First-principles data

formula	space group	functional	result	experimental value
ScFe2B2	I4/mmm	DFT-r2SCAN	CIE L* 79; a* value 2; color parameter b* 2; C* 3	-
BaLaON	Pmc21, No. 26	DFT-r2SCAN	Ba 5p electron count per atom (filled states) 5.9; mean energy of the filled barium 5p states measured from the valence band edge -12.24 eV; La 5d electron count per atom (filled states) 1.6; mean energy of the filled lanthanum 5d states measured from the valence band edge -1.85 eV; La 4f electron count per atom (filled states) 0.2; mean energy of the filled lanthanum 4f states measured from the valence band edge -1.50 eV	-
Zr-Ni-Zn compound Zr2Ni6Zn	C2/m, No. 12	DFT-r2SCAN	E_form -0.40 eV atom⁻¹	-
CaSbAs	Cmcm	r2SCAN+rVV10	density of states at the Fermi energy 0.32 per eV per atom	-
Ta3PdAl2C (tantalum palladium aluminum carbide)	Fd-3m, No. 227	DFT-r2SCAN	incompressibility 216 GPa	-
boron	Pnnm, No. 58	DFT-r2SCAN	shear modulus 247 GPa; tensile modulus 544 GPa; lateral contraction ratio ν 0.10; ρ 2.57 g cm⁻³; modulus of hydrostatic compression 225 GPa; elastic anisotropy index Aᵁ 0.07	density = 2.544 g/cm³ (γ-B28), bulk modulus = 237 GPa (gamma-orthorhombic (B28), powder, in situ X-ray diffraction in diamond anvil cell); B (phase not stated): shear modulus = 180 GPa (vapour-deposited filament with thin tungsten boride core, amorphous to extremely fine-grained), Poisson's ratio = 0.21; B (β, R-3m): Young's modulus = 440 GPa
TiMn2Ir3	Cmmm	DFT-r2SCAN	volume 14.4 A^3/atom	-
Hf6BP2	P-62m, No. 189	DFT-r2SCAN	real part ε_1 of the complex permittivity for 633 nm light 6.3; imaginary dielectric function ε_2(633 nm) 32	-
Ba2V5O8(PO4)4	Cm	r2SCAN+U	nearest-neighbour P–O distance 1.50 Å; nearest-neighbour V–O distance 1.55 Å; nearest-neighbour Ba–O distance 2.70 Å	-
Ni-Zn-Ga compound Ni15Zn4Ga	P4/mmm, No. 123	DFT-r2SCAN	average Bader volume per Ni atom 11.2 Å3; average Bader volume per Zn atom 10.4 Å3; average Bader volume per Ga atom 10.9 Å3	-
SnV2O7	Pa-3	DFT-r2SCAN	energy separation between the two highest valence bands 0.00 eV	-
RhRuF6 (rhodium ruthenium fluoride)	P312, No. 149	DFT-r2SCAN	E_form -1.82 eV atom⁻¹	-